With DFT-r2SCAN, we obtain for LiNiH2 (R-3m) an energy of formation of -0.11 eV/atom.

Calculations on lead chloride (No. 225) with r2SCAN+rVV10 yield an energy of formation of -1.43 eV/atom. Experimentally, PbCl2 (Pnma) has a formation enthalpy of -359 kJ/mol (standard enthalpy quoted from a thermochemical table).

Calculations on the (210) surface of HoTiTaO6 (Pna21) with DFT-r2SCAN yield a surface energy of 1.15 J/m2.

With DFT-r2SCAN, we obtain for K2TaSbO6 (No. 74) (temperature: 300, grain: 20) a lattice thermal conductivity in its best direction at 300 K by the Boltzmann equation in r2SCAN of 5.07 W/(m K), a mean lattice thermal conductivity with one isotope of each element at 300 K by the Boltzmann equation in r2SCAN of 4.50 W/(m K), a share of the heat-carrying phonons' scattering that is by four-phonon collisions at 300 K by the Boltzmann equation in r2SCAN of 14 % and a free path beyond which half of the heat is carried at 300 K by the Boltzmann equation in r2SCAN of 16.7 nm.

With r2SCAN+rVV10, we obtain for cesium tribromide (No. 62) (no spin) a bulk modulus of 12 GPa.

Calculations on RbPdH3 (No. 140) with DFT-r2SCAN yield a density of 4.52 g/cm³, an energy above competing phases of 102 meV/atom and a cohesive energy of 2.54 eV/atom.

With DFT-r2SCAN, we obtain for La2ZnO2Te2 (P-4m2) (temperature: 300, grain: 20) a lattice thermal conductivity in its best direction at 300 K by the Boltzmann equation in r2SCAN of 6.15 W/(m K), a mean lattice thermal conductivity with one isotope of each element at 300 K by the Boltzmann equation in r2SCAN of 5.05 W/(m K), a share of the heat-carrying phonons' scattering that is by four-phonon collisions at 300 K by the Boltzmann equation in r2SCAN of 6 % and a free path beyond which half of the heat is carried at 300 K by the Boltzmann equation in r2SCAN of 27.7 nm.

With DFT-r2SCAN, we obtain for BaPdPtO4 (No. 62) a density of 7.68 g/cm³ and a cohesive energy of 4.68 eV/atom.